Computed values

formula; space group; system; functional; calculated bandgap energy [eV]; expt.
Tl2Hf3Se4Br6; P-3; -; r²SCAN+rVV10; 0.85; -
BaYbP2O6; P312; -; HSE; 2.33; -
ordered Rb0.5K0.5GeCl3; P2_1, no. 4; -; HSE; 4.50; -
stannite Cu2CdGeSe4; I-42m; -; HSE; 0.85; band gap 1.2 eV (tetragonal stannite, single crystal, 300 K, optical absorption)
TlGaTe2; I4/mcm; -; HSEsol; 0.76; band gap 0.84 eV (thermal gap from electrical transport)
Li2TiN2; P42/nnm; -; HSE; 1.08; -
Cl6HgRbRh; Imma, no. 74; -; HSE; 1.98; -
CsNbI4Cl2; Cm; -; HSEsol; 1.44; -
La2PoI2; P-3m1; -; r²SCAN+rVV10; 0.00; -
gamma-CuI; F-43m; -; HSE; 2.72; band gap 3.12 eV (γ, cubic, direct, at low temperature)
F6Fe2Li; C2/m, no. 12; -; GGA-PBE; 0.61; -
Ba3In2O5F2; I4/mmm; -; HSE; 3.22; -
LaMoN3; Pna2_1, no. 33; start: r²SCAN; GW (G0W0@r²SCAN); 1.72; -
C2Mo2V; Cm, no. 8; -; r²SCAN; 0.00; -
GaH8Na; I-4, no. 82; -; HSE; 6.78; -
Cu3PdTe2I3; P3m1; -; HSE; 0.41; -
CrCs2I4; P2_1/c, no. 14; -; r²SCAN+rVV10; 1.50; -
Na2O3Ti; C2/m, no. 12; -; r²SCAN; 3.72; -
CrCuF6; P2/c, no. 13; -; PBE+U; 0.25; -
Bi2MnO4; P2_1, no. 4; -; HSE; 2.38; -
Na2Pd3Se4; Fmmm, no. 69; -; r²SCAN; 0.41; -
GaAsO3; P21; -; HSE; 4.92; -
trilithium tantalate; Pmn2_1, no. 31; -; HSE; 7.02; Li3TaO4 (alloy, Fm-3m): band gap 4.65 eV
Y2Cu2SeS3; P-1; -; HSE; 1.95; -